DFT results

Compound; Symmetry; System; Functional; Remark; Result; experiment
Ag; Fm-3m; -; DFT-PBEsol; -; cell volume per atom 16.6 Å³/atom; volume 17.05 Å³/atom (293 K, diffraction)
monoclinic HfWO5; Cm, no. 8; -; DFT-r2SCAN; doubtful; orientationally averaged effective hole mass (harmonic average) 5.811 mₑ; -
In2ZrSe3; P21/m; -; vdW-DF2; doubtful: it includes the strain energy of another functional's geometry; ΔE_f -0.94 eV atom⁻¹; -
orthorhombic TiAg6Al5; Cmmm, no. 65; +1.5% (001) biaxial strain; SevenNet-0 (machine-learned potential); -; cell volume per atom 17.0 Å³/atom; -
IrCuZnGa; I-4m2; -1.2% biaxial strain in the (001) plane; TASK; -; "near-Fermi-level density of states (DOS, window half-width ≈ 0.2 eV) 0.268 states/eV per atom; average Fermi velocity 8.068 10⁵ m/s"; -
GaAl2As3; P3m1; +3.6% biaxial strain in the (0001) plane; DFT-HSE06; -; electron band mass 0.11 mₑ; -
tetragonal VNi5Cu2; I4/mmm, no. 139; +2.4% (001) biaxial strain; DFT-r2SCAN; -; strain perpendicular to the (001) plane -3.342 %; -
Ba2ZnO3; Immm; +2% uniaxial strain along [100]; DFT-r2SCAN; -; "E_strain 1.849 meV atom⁻¹; uniaxial stress (tension positive) 1.850 GPa"; -
tetragonal TiNi5Cu2; I4/mmm, no. 139; +1.6% (001) biaxial strain; GAM; -; cell volume per atom 11.9 Å³/atom; -
orthorhombic Ag2POF5; Imm2, no. 44; in the Ag2AsOF5 lattice; DFT-HSE06; doubtful; orientationally averaged effective hole mass (harmonic average) 7.677 mₑ; -
Rh; Fm-3m; -1% uniaxial strain along [110]; GFN1-xTB (tight binding); -; cell volume per atom 14.2 Å³/atom; unstrained Rh (Fm-3m): volume 13.75 Å³/atom (diffraction)
CdZrN2; I41/amd; -; DFT-PBEsol; without LO-TO splitting; top zone-centre optical mode 505 cm⁻¹; -